ZrSe3 (P21/m), -2% uniaxial strain along [010] by r²SCAN+D3(BJ) -> volume 23.7 Å3/atom [observed: unstrained ZrSe3 (P21/m): volume = 23.74 Å³/atom (diffraction)]
AlB2PAs2 (Imm2, #44), at 15 GPa by DFT-PBEsol -> volume 14.1 Å3/atom
TaNbVN3 (P-6, #174) by r²SCAN+SOC -> volume 10.6 Å3/atom
FeS (iron monosulfide) (P6_3/mmc, #194) by DFT-PBEsol -> volume 11.7 Å3/atom [observed: FeS (P-62c): volume = 15.10 Å³/atom (diffraction)]
ordered Mg0.8Zn0.2O (Immm, #71), at 4 GPa by rigid-ion Morse (force field) -> volume 9.2 Å3/atom
Li2CaSiSe4 (I-4, #82) by DFT-HSE06 -> volume 26.2 Å3/atom
Ba3Sr3As2PBr3 (Cm, #8), +3.6% biaxial strain in the (010) plane by DFT-PBEsol -> volume 35.8 Å3/atom
ordered ZnS0.25Se0.25Te0.5 (Cm, #8) by Stillinger-Weber (force field) -> volume 24.9 Å3/atom
CoPS (cobalt phosphosulphide) (Pmn2_1, #31), +2% uniaxial strain along [100] by PET-OMat-S (machine-learned potential) -> volume 13.7 Å3/atom
Hg2SeTe (P3m1), +0.75% uniaxial strain along [1-100] by PET-OMAD-S (machine-learned potential) -> volume 31.8 Å3/atom
CoPtCu10 (C2/m, #12), at 1.5 GPa by DFT-HSE06 -> volume 12.2 Å3/atom
ordered Sn0.25Si0.75 (P3m1, #156) by DFT-r2SCAN -> volume 23.5 Å3/atom
Mg2SiO4 (dimagnesium silicate) (I-42d, #122) by DFT-r2SCAN -> volume 11.1 Å3/atom [observed: Mg2SiO4 (Pnma): volume = 10.36 Å³/atom (295 K, diffraction)]
ZnO2 (Pa-3) by MACE-MPA-0 (machine-learned potential) -> volume 10.3 Å3/atom
InAsO4 (indium orthoarsenate) (Cmcm, #63) by PET-OMat-S+D3(BJ) (machine-learned potential) -> volume 13.4 Å3/atom
BiNbO4 (C2/c), +1% biaxial strain in the (001) plane by DFT-r2SCAN -> volume 13.3 Å3/atom [observed: unstrained BiNbO4 (P-1): volume = 13.55 Å³/atom (diffraction)]